r2SCAN predicts that AuPdCa2P2 (space group P-6m2, no. 187) has a cell volume per atom of 20.4 A^3/atom. PET-OMat-S (machine-learned potential) gives NaGaSe2 (space group P-3m1) a cell volume per atom of 22.4 A^3/atom. PET-OMat-S (machine-learned potential) gives RhPSe (space group P213, no. 198) an enthalpy of formation of -0.66 eV atom⁻¹. PET-OMat-S (machine-learned potential) gives Ni3Sr2P4 (space group P-4m2, no. 115) an enthalpy of formation of -0.74 eV atom⁻¹. HSE06+D3(BJ) gives skippenite (Bi2Se2Te) (space group R-3m, no. 166) ((0001) biaxial strain, ε = +0.75%) a calculated min. direct gap of 1.014 eV, a strain energy E_s of 0.860 meV/atom and a mean biaxial stress (tension positive) of 0.631 GPa. As measured, unstrained Bi2Se2Te (alloy, R-3m) has a band gap of 0.25 eV (ARPES at 10-80 K). HSE12 predicts that PtLaSbO6 (space group P312, no. 149) ((0001) plane strained biaxially by +1.6%, remaining dimensions unchanged) has a calculated electronic band gap of 4.52 eV. mTASK predicts that Al5N2P3 (space group R3m) has a calculated min. direct gap of 1.340 eV. HSE06 predicts that fluorite-type HgF2 has a calculated min. direct gap of 2.876 eV. PBEsol predicts that WLaO4 (space group Cmmm, no. 65) has a frequency of the lowest Γ-point optical mode (negative values denote imaginary frequencies) of -68.08 cm^-1. optB88-vdW predicts that Si2SSe3 (space group C2, no. 5) has a harmonic average of the effective mass of holes over crystal directions of 1.009 m₀. LDA predicts that SnBaF6 (space group R-3m, no. 166) has a calculated electronic band gap of 4.96 eV. mBJ gives HgMg3S2Se2 (space group Pmm2) a calculated min. direct gap of 2.349 eV. PBEsol predicts that InZnBa (space group C2/m, no. 12) has a cell volume per atom of 27.7 A^3/atom. r2SCAN gives Co2WTa3 (space group Fmm2, no. 42) ((001) biaxial strain, ε = -0.75%) a density of states within about 0.2 eV of the Fermi energy of 0.818 states/eV per atom, a strain energy E_s of 1.818 meV/atom and a mean biaxial stress (tension positive) of -2.567 GPa. PBEsol gives Cu4NbIn (space group F-43m, no. 216) a density of states within about 0.2 eV of the Fermi energy of 0.726 states/eV per atom, a spin polarization near the Fermi level of 48.97 %, a Hill-averaged shear modulus G_H of 48.17 GPa, an E_VRH of 131.0 GPa, a stiffness matrix element C11 of 197.2 GPa and a stiffness matrix element C12 of 134.7 GPa. GAM predicts that Ru2SrO6 (space group P-31m, no. 162) has a frequency of the lowest Γ-point optical mode (negative values denote imaginary frequencies) of 115.4 cm^-1. r2SCAN predicts that SnZn4SiO8 (space group F-43m, no. 216) (remark: without LO-TO splitting) has a highest phonon wavenumber at q = 0 (without LO–TO splitting) of 777 cm^-1. r2SCAN50 predicts that In3P2As (space group Pmm2, no. 25) has a calculated min. direct gap of 3.210 eV. PET-OMAD-S (machine-learned potential) gives Al2In2AsSb3 (space group Pmm2, no. 25) an enthalpy of formation of -0.13 eV atom⁻¹. r2SCAN gives delta-TiN a λ of 0.761 and an electronic mean free path ℓ at 300 K of 3.698 nm. HSE06+D3 predicts that 1T-SnSe2 (space group P-3m1) (+3% shear strain between [11-20] and [1-100]) has a mean nearest-neighbour (NN) spacing of 2.678 angstrom, a shortest center-to-vertex distance in the Sn coordination polyhedron of 2.678 angstrom and a d_max from Sn to its first coordination shell of 2.721 angstrom. HSE06 gives Al2RhRu2Ti (space group Cmmm, no. 65) a calculated electronic band gap of 0.00 eV. HSE06 predicts that InMn (space group P6/mmm, no. 191) (+2% uniaxial deformation along [11-20]) has a calculated electronic band gap of 0.00 eV. LDA gives scheelite-type VYO4 a cell volume per atom of 11.3 A^3/atom. In the lab, VYO4 (I41/amd) shows a volume of 13.28 Å³/atom (diffraction). HSE06 predicts that GaTlLi2Te4 (space group I-4, no. 82) (-1% uniaxial deformation along [001]) has a calculated min. direct gap of 1.746 eV. r2SCAN+D3(BJ) predicts that NbBSe (space group R-3m, no. 166) (+0.75% uniaxial deformation along [1-100]) has a density of states within about 0.2 eV of the Fermi energy of 0.203 states/eV per atom, a strain energy E_s of 0.723 meV/atom and a σ (uniaxial, tension positive) of 1.989 GPa. SG4 predicts that CaMg5P4 (space group P-3m1) has a stiffness matrix element C13 of 33.49 GPa, a stiffness matrix element C33 of 101.6 GPa, a stiffness matrix element C44 of 41.32 GPa, a Voigt-Reuss-Hill Poisson ratio ν_VRH of 0.256, a longitudinal wave speed c_L in a polycrystal of 6.892 km/s and an isotropic aggregate V_S of 3.946 km/s. r2SCAN+SOC predicts that W3MoV4 (space group Fmmm, no. 69) has a density of states within about 0.4 eV of the Fermi energy of 0.916 states/eV per atom and a formation energy referenced to the Cmmm phases of VMo and VW of 1.214 meV/atom. PBEsol gives hexagonal FeGe (space group P6/mmm) (-3.6% uniaxial strain along [1-100]) (remark: without LO-TO splitting) a highest phonon wavenumber at q = 0 (without LO–TO splitting) of 359 cm^-1. Measurements on unstrained FeGe (cubic B20, P213) find a highest zone-centre phonon of 290 cm⁻¹ (single crystal, far-infrared reflectivity). DD-RSH-CAM gives PbCdF6 (space group R-3, no. 148) ((0001) biaxial strain, ε = -1.5%) a calculated min. direct gap of 7.520 eV. PBEsol gives zinc-blende GaSb (space group F-43m) (+2.4% biaxial strain in the (111) plane, other dimensions held) a strain energy E_s of 12.16 meV/atom and a mean biaxial stress (tension positive) of 2.727 GPa. r2SCAN gives Zr3YN4 (space group Pm-3m, no. 221) a cell volume per atom of 12.6 A^3/atom.